Computed values

DFT-r2SCAN predicts that Ag2Pd3 (R-3m) has a cell volume per atom of 15.8 Å³/atom.
r2SCAN+rVV10 predicts that SnInCuS4 (P4122) has a cell volume per atom of 20.4 Å³/atom.
r2SCANh predicts that In7LuSi8O28 (C2) (NM calculation) has a cell volume per atom of 12.0 Å³/atom.
r2SCAN+rVV10 predicts that chalcopyrite CuBSe2 has a cell volume per atom of 16.7 Å³/atom.
DFT-r2SCAN gives Sn11RhSr4O16 (P1) a cell volume per atom of 18.1 Å³/atom.
r2SCAN+rVV10 gives ScGeSe3 (Cmc21) a cell volume per atom of 23.9 Å³/atom.
DFT-r2SCAN gives SnPdCa (Pnma) a cell volume per atom of 22.6 Å³/atom.
DFT-r2SCAN gives Sr2Y2O5 (C2/m) a cell volume per atom of 16.1 Å³/atom.
DFT-HSE06 predicts that BiScSe3 (Pnma) has a cell volume per atom of 27.2 Å³/atom.
r2SCAN+U gives GdCu6O8Cl (Fm-3m) a cell volume per atom of 12.3 Å³/atom.
r2SCAN+rVV10 predicts that Na3Sr3Bi2P (P-62m) has a cell volume per atom of 30.4 Å³/atom.
r2SCAN+rVV10 predicts that Ga2Se5 (C2) has a cell volume per atom of 25.2 Å³/atom.
DFT-r2SCAN gives AuPd2H2 (I4/mmm) a cell volume per atom of 10.8 Å³/atom.
DFT-r2SCAN gives NbSiO4 (I41/amd) a cell volume per atom of 10.7 Å³/atom.
r2SCAN+rVV10 gives Ir5La7 (C2/m) a cell volume per atom of 27.3 Å³/atom.
r2SCAN+rVV10 gives Ca4NF5 (Immm) a cell volume per atom of 14.7 Å³/atom.
Measurements on ScP3O9 (I-43d) find a volume of 14.24 Å³/atom (diffraction). DFT-r2SCAN predicts that ScP3O9 (P-1) has a cell volume per atom of 15.1 Å³/atom.
r2SCAN+rVV10 gives GeSiTe3 (P-1) a cell volume per atom of 35.0 Å³/atom.
DFT-HSE06 gives NbCu16P15N32 (I-4) a cell volume per atom of 9.8 Å³/atom.
DFT-r2SCAN predicts that La2WN3 (C2/m) has a cell volume per atom of 15.6 Å³/atom.
r2SCAN+rVV10 predicts that MgBa4Si2N6 (Fddd) has a cell volume per atom of 17.4 Å³/atom.
DFT-r2SCAN gives Pd2LiSb2 (P-6m2) a cell volume per atom of 18.3 Å³/atom.
HSEsol predicts that Pb3SnTe4 (P4/mmm) has a cell volume per atom of 32.8 Å³/atom.
r2SCAN+rVV10 predicts that Ag8Cd4Ge3NbTe12Se4 (Cm) has a cell volume per atom of 30.3 Å³/atom.
As measured, KBaPO4 (Pnma) has a volume of 15.55 Å³/atom (diffraction). r2SCAN+rVV10 predicts that KBaPO4 (potassium barium phosphate) (Pnma) has a cell volume per atom of 15.3 Å³/atom.
r2SCANh predicts that InBi7Ge6O24 (R3) has a cell volume per atom of 15.0 Å³/atom.
r2SCAN+rVV10 predicts that SnAuSb (P213) (NM calculation) has a cell volume per atom of 24.6 Å³/atom.
In the lab, Tm2Te5O13 (P-1) shows a volume of 15.09 Å³/atom (diffraction). r2SCAN+rVV10 predicts that Tm2Te5O13 (P-1) has a cell volume per atom of 14.7 Å³/atom.
DFT-r2SCAN predicts that GaRuMg2 (P63/mmc) has a cell volume per atom of 17.5 Å³/atom.
DFT-r2SCAN predicts that Al8CoHo2 (P4/mmm) has a cell volume per atom of 17.5 Å³/atom.
Measurements on W2NiLi2O8 (P-1) find a volume of 10.34 Å³/atom (diffraction). r2SCAN+U predicts that W2NiLi2O8 (P-1) has a cell volume per atom of 10.3 Å³/atom.
DFT-r2SCAN predicts that Sc4TaRu5 (P4/mmm) has a cell volume per atom of 16.2 Å³/atom.